Calculated properties

At the HSE06 level, Cs₂SiP₂ in Ibam, #72 shows a theoretical min. direct gap of 2.46 eV, a theoretical energy gap including spin-orbit interaction of 2.03 eV, a density of 3.52 g cm⁻³ and a ΔE vs. competing phases of -135 meV atom⁻¹.

According to r2SCAN, Li₂LaNb₂O₇ in I4/mmm, #139 has a charge-current spin polarization P_j (majority spin positive) of 0.00 %, a min. plasma freq. over all directions of 0.10 eV, a max. eigenvalue of the ω_p tensor of 3.25 eV, a bulk resistivity times mean free path, ρ_0λ of 39.4 10⁻¹⁶ Ω m², a ρλ along the best axis of 26.3 10⁻¹⁶ Ω m² and an rms group velocity of electrons at the Fermi energy of 5.67 10⁵ m/s.

In the lab, ZnS (cubic, F-43m) shows an electronic permittivity of 5.13. According to r2SCAN, 10H-zinc sulphide has an optical dielectric constant calculated with r2SCAN of 5.42.

Experimentally, Sc2SiO5 (C2/c) has a thermal conductivity of 2.41 W/(m K) (polycrystal, 295 K, hot disk). At the Boltzmann equation in r2SCAN level, X2-Sc2SiO5 in C2/c shows a wave-like tunneling fraction of the lattice thermal conductivity at 300 K from the Boltzmann transport equation with r2SCAN of 24.14 %, a max/min LTC anisotropy at 300 K (DFT-r2SCAN + BTE) of 1.22, a lattice thermal conductivity along the least conductive direction at 300 K (r2SCAN) of 3.29 W/(m K), an average phonon broadening relative to mode frequency at 300 K from the BTE with the r2SCAN functional of 2.72 % and an isotropic average of the lattice thermal conductivity tensor at 300 K (Boltzmann transport, r2SCAN meta-GGA) of 3.57 W/(m K).

According to r2SCAN, VAl in P4/mmm, #123 has a volume of 15 Å^3/atom.

According to r2SCAN, Ag2Ga2SeS3 in C2 has a density of 4.94 g cm⁻³, a ΔE vs. competing phases of 3 meV atom⁻¹ and a cohesive energy (E_coh) of 3.46 eV/atom.

At the phonons alone in r2SCAN, at 300 K level, TlY₅Te₄ in I4/m, #87 shows a r2SCAN electron mean free path at 300 K of 6.8 nm.

According to r2SCAN, a (0001)-oriented surface of Ti₄NbGe₃ in P-31m, #162 has an electron work function of 3.3 eV.

According to r2SCAN, a (010)-oriented surface of β-pentalithium aluminate has a surface formation energy of 1.1 J m⁻².

At the Boltzmann equation in PET-MAD, on a structure that the potential relaxed and DFT didn't level, stannite Cu₂CdSiTe₄ (temperature: 300) shows a wave-like tunneling fraction of κ_L at 300 K from the Boltzmann transport equation with a machine learning potential of 1.54 %, a Γ_4ph/Γ_total of heat-carrying modes (300 K, BTE, ML potential) of 16.4 %, a Λ at κ_cum/κ_L = 0.5 (MLP-based phonon BTE, 300 K) of 124.4 nm, a MLIP lattice thermal conductivity in the a direction at 300 K from the phonon BTE of 5.53 W/(m K), a b-axis lattice thermal conductivity at 300 K (machine-learned interatomic potential, phonon BTE) of 5.53 W/(m K) and a MLIP-based BTE lattice thermal conductivity along c at 300 K of 4.95 W/(m K).

According to Boltzmann equation in r2SCAN, ordered ZnSn₀.₅Si₀.₅N₂ in Pmn2₁, #31 has a wave-like tunneling fraction of the lattice thermal conductivity at 300 K from the Boltzmann transport equation with r2SCAN of 0.40 %, a max/min LTC anisotropy at 300 K (DFT-r2SCAN + BTE) of 1.26, a r2SCAN BTE phonon thermal conductivity κ_ph in the direction of poorest heat conduction at 300 K of 33.26 W/(m K), an average phonon broadening relative to mode frequency at 300 K from the BTE with the r2SCAN functional of 0.69 % and a r2SCAN direction-averaged lattice thermal conductivity κ_L at 300 K of 38.5 W/(m K).

According to r2SCAN, a (0001)-oriented surface of NiRu₃ in P6₃/mmc, #194 (spin-restricted) has a surface formation energy of 2.5 J m⁻².